PBEsol gives RbCuCl3 [I4/mmm] (remark: doubtful: the cells may be in different spin or electronic states, so their differences needn't come from the stated change) a calculated maximum bandgap in the neighbourhood of the Fermi energy of 2.446 eV.
HSE06 predicts that indium on the cadmium site (next to 4 Te) in ordered Mg0.5Cd0.5Se0.25Te0.75 [R3m, rhombohedral] (1 in 8) (remark: doubtful: the k-mesh, or the interpolation on it, may be too coarse) has a calculated maximum bandgap in the neighbourhood of the Fermi energy of 1.522 eV.
GW (G₀W₀@PBE) predicts that K4Ta3BiO12 [Im-3m, cubic] has a calculated maximum bandgap in the neighbourhood of the Fermi energy of 2.317 eV and a calculated energy gap between occupied and unoccupied states of 2.317 eV.
RS-DDH gives K2MgH4Cr2O10 [P-1, triclinic] a calculated maximum bandgap in the neighbourhood of the Fermi energy of 6.143 eV and a calculated energy gap between occupied and unoccupied states of 6.143 eV.
HSE06 gives vanadium on the aluminum site in double perovskite Sr2AlTaO6 [Fm-3m, cubic] (1 in 4) (remark: doubtful) a calculated maximum bandgap in the neighbourhood of the Fermi energy of 2.209 eV.
rMGGAC predicts that Mg2SiO4 [P-3m1, trigonal] has a calculated maximum bandgap in the neighbourhood of the Fermi energy of 6.018 eV and a calculated energy gap between occupied and unoccupied states of 6.018 eV. Experiment gives Mg2SiO4 (forsterite, Pnma) a band gap of 8.7 eV (300 K, normal-incidence specular reflectance).
HSE06 predicts that a neutral O vacancy (site 3 of 4) in Li3AlGa2O6 [Cm] (36-atom cell) has a calculated maximum bandgap in the neighbourhood of the Fermi energy of 3.080 eV and a calculated energy gap between occupied and unoccupied states of 3.080 eV.
DD-PBE0 predicts that H2ZnSO5 [C2/c, monoclinic] has a calculated maximum bandgap in the neighbourhood of the Fermi energy of 8.773 eV and a calculated energy gap between occupied and unoccupied states of 8.773 eV.
revPBE0 predicts that Mo substituting for W (4-fold site) in ErAgW2O8 [C2/m] (1 in 4) (remark: doubtful) has a calculated maximum bandgap in the neighbourhood of the Fermi energy of 4.706 eV and a calculated energy gap between occupied and unoccupied states of 4.706 eV.
r2SCAN gives Th3As4 [I-43d, cubic] a calculated maximum bandgap in the neighbourhood of the Fermi energy of 0.542 eV and a calculated energy gap between occupied and unoccupied states of 0.542 eV. As measured, it has a band gap of 0.43 eV (experimental value quoted from the Gmelin handbook).
HSE06 predicts that antimony on the tellurium site (site 2 of 4) in ordered W0.5Mo0.5STe [Pm, monoclinic] (1 in 8) has a calculated maximum bandgap in the neighbourhood of the Fermi energy of 0.351 eV and a calculated energy gap between occupied and unoccupied states of 0.000 eV.
LDA gives cesium on the rubidium site in Rb2HfF6 [P-3m1, trigonal] (1 in 6) a calculated maximum bandgap in the neighbourhood of the Fermi energy of 7.091 eV and a calculated energy gap between occupied and unoccupied states of 7.091 eV.
HSE06 predicts that GaAlNP [Pmn21, orthorhombic] has a calculated maximum bandgap in the neighbourhood of the Fermi energy of 0.462 eV and a calculated energy gap between occupied and unoccupied states of 0.462 eV.
DD-r²SCANH predicts that a neutral cadmium interstitial in KAgCdS2 [P2/c, monoclinic] (30-atom cell) has a calculated maximum bandgap in the neighbourhood of the Fermi energy of 2.192 eV and a calculated energy gap between occupied and unoccupied states of 2.192 eV. Experimentally, undoped KAgCdS2 (alloy, P-3m1) has a band gap of 1.92 eV (diffuse reflectance).
HSE06 gives zirconium on the zinc site in wurtzite ZnSe [P63mc, hexagonal] (1 in 24) a calculated maximum bandgap in the neighbourhood of the Fermi energy of 2.137 eV, a calculated energy gap between occupied and unoccupied states of 0.249 eV and a highest spin magnetic moment among all atomic sites of 1.166 Bohr magnetons. In the lab, undoped ZnSe (wurtzite, P63mc) shows a band gap of 2.8 eV (0 K, direct).
r²SCANh gives a neutral Cl vacancy (next to 2 Mg and 1 Mn) in MgMn2Cl6 [C2/m] (36-atom cell) (remark: not the ground state; doubtful: the run may have ended in a false, metastable or unconverged electronic or spin state) a calculated maximum bandgap in the neighbourhood of the Fermi energy of 2.815 eV, a calculated energy gap between occupied and unoccupied states of 1.235 eV and a net spin magnetization integrated over the cell of 39 Bohr magnetons.
HISS predicts that cobalt on the tin site in orthorhombic Cd2SnO4 (1 in 4) has a calculated maximum bandgap in the neighbourhood of the Fermi energy of 2.933 eV, a calculated energy gap between occupied and unoccupied states of 2.933 eV, a net spin magnetization integrated over the cell of 1 Bohr magnetons and a highest spin magnetic moment among all atomic sites of 1.153 Bohr magnetons.
HSE06 gives bismuth on the magnesium site in MgZn2Se2Te [Imm2, orthorhombic] (1 in 5) a calculated maximum bandgap in the neighbourhood of the Fermi energy of 0.950 eV, a calculated energy gap between occupied and unoccupied states of 0.950 eV, a net spin magnetization integrated over the cell of 1 Bohr magnetons and a highest spin magnetic moment among all atomic sites of 0.320 Bohr magnetons.
PBEsol gives titanium on the molybdenum site in powellite (CaMoO4) (1 in 8) a calculated maximum bandgap in the neighbourhood of the Fermi energy of 3.016 eV and a calculated energy gap between occupied and unoccupied states of 0.000 eV. Experimentally, undoped CaMoO4 (tetragonal scheelite, I41/a) has a band gap of 3.79 eV (powder, UV-vis diffuse reflectance).
r2SCAN gives Ba2LaFeO6 [Fm-3m, cubic] (remark: not the ground state; doubtful) a calculated maximum bandgap in the neighbourhood of the Fermi energy of 1.126 eV and a calculated energy gap between occupied and unoccupied states of 1.126 eV.
SG4 predicts that NaP4N7 [C2/c, monoclinic] has a calculated maximum bandgap in the neighbourhood of the Fermi energy of 4.202 eV and a calculated energy gap between occupied and unoccupied states of 4.202 eV.
HSE06 predicts that chlorine on the fluorine site in Rb2ZrF6 [P-3m1, trigonal] (1 in 18) has a calculated maximum bandgap in the neighbourhood of the Fermi energy of 7.333 eV and a calculated energy gap between occupied and unoccupied states of 7.333 eV.
HSE06 gives Co substituting for Si in Si2N2O [Cmc21] (1 in 16) a calculated maximum bandgap in the neighbourhood of the Fermi energy of 3.075 eV, a calculated energy gap between occupied and unoccupied states of 1.931 eV, a net spin magnetization integrated over the cell of 5 Bohr magnetons and a highest spin magnetic moment among all atomic sites of 3.096 Bohr magnetons.
HSE06 gives a neutral Sb vacancy (site 2 of 2) in Al5P2Sb3 [Imm2] (30-atom cell) (remark: doubtful: the run may have ended in a false, metastable or unconverged electronic or spin state) a calculated maximum bandgap in the neighbourhood of the Fermi energy of 0.631 eV, a calculated energy gap between occupied and unoccupied states of 0.000 eV, a net spin magnetization integrated over the cell of 0.500 Bohr magnetons and a highest spin magnetic moment among all atomic sites of 0.088 Bohr magnetons.
B1WC predicts that PbTi2O5 [Pmmn, orthorhombic] has a calculated maximum bandgap in the neighbourhood of the Fermi energy of 3.983 eV and a calculated energy gap between occupied and unoccupied states of 3.983 eV.
HSE06 predicts that La substituting for Sr in Sr4GeS5 [I4] (1 in 16) (remark: doubtful: the cells may differ in a second way, such as a distortion that only some of them made, so their differences needn't come from the stated change) has a calculated maximum bandgap in the neighbourhood of the Fermi energy of 2.788 eV and a calculated energy gap between occupied and unoccupied states of 0.000 eV.
DD-PBE0 gives Mo substituting for Sn in SnS2 [Fd-3m] (1 in 16) a calculated maximum bandgap in the neighbourhood of the Fermi energy of 1.232 eV, a calculated energy gap between occupied and unoccupied states of 1.232 eV, a net spin magnetization integrated over the cell of 2 Bohr magnetons and a highest spin magnetic moment among all atomic sites of 1.549 Bohr magnetons. In experiments on undoped SnS2 (2H polytype, hexagonal layered, P-3m1), the band gap is 2.48 eV (single crystal, 0 K, FTIR optical absorption).
HSE06 gives germanium on the boron site in a sheet of AgBSe2 (1 in 8) a calculated maximum bandgap in the neighbourhood of the Fermi energy of 1.046 eV, a calculated energy gap between occupied and unoccupied states of 0.849 eV, a net spin magnetization integrated over the cell of 1 Bohr magnetons and a highest spin magnetic moment among all atomic sites of 0.147 Bohr magnetons.
SCAN0 gives lutetium on the yttrium site in ordered YSc2.5In0.5N4 [C2/m, monoclinic] (1 in 6) a calculated maximum bandgap in the neighbourhood of the Fermi energy of 2.300 eV and a calculated energy gap between occupied and unoccupied states of 2.300 eV.
HSE06 predicts that boron on the silicon site in Li2SiO3 [Cmc21, orthorhombic] (1 in 6) has a calculated maximum bandgap in the neighbourhood of the Fermi energy of 4.809 eV, a calculated energy gap between occupied and unoccupied states of 2.457 eV, a net spin magnetization integrated over the cell of 1 Bohr magnetons and a highest spin magnetic moment among all atomic sites of 0.420 Bohr magnetons.
HSE06 predicts that tin on the sulfur site (site 8 of 8) in ZnS [P3m1, trigonal] (4.17% Sn) (remark: doubtful: the moment doesn't fit the electron count, so bands are partly filled on this k-mesh) has a calculated maximum bandgap in the neighbourhood of the Fermi energy of 0.946 eV, a calculated energy gap between occupied and unoccupied states of 0.000 eV, a net spin magnetization integrated over the cell of 1 Bohr magnetons and a highest spin magnetic moment among all atomic sites of 0.306 Bohr magnetons. As measured, undoped ZnS (sphalerite, F-43m) has a band gap of 3.6 eV (at Γ).
TASK predicts that a neutral vacant sodium site in NaCrSe2 [P-3m1, trigonal] (36-atom cell) has a calculated maximum bandgap in the neighbourhood of the Fermi energy of 0.847 eV and a calculated energy gap between occupied and unoccupied states of 0.000 eV.